Simulation summary

MS2 predicts that TlYbS2 (thallium ytterbium sulfide) (P6_3/mmc) has a volume of 24.7 Å³ per atom.

PET-OMat-S (machine-learned potential) predicts that CaAgAs (calcium silver arsenide) (P-6m2) has a volume of 23.0 Å³ per atom. In the lab, CaAgAs (P-62m) shows a volume of 21.32 Å³/atom (diffraction).

PBEsol gives Lu3TlC (lutetium thallium carbide) (Pm-3m) a volume of 21.0 Å³ per atom.

HSE06 predicts that intermetallic WMo7 (Fm-3m) has a volume of 15.7 Å³ per atom.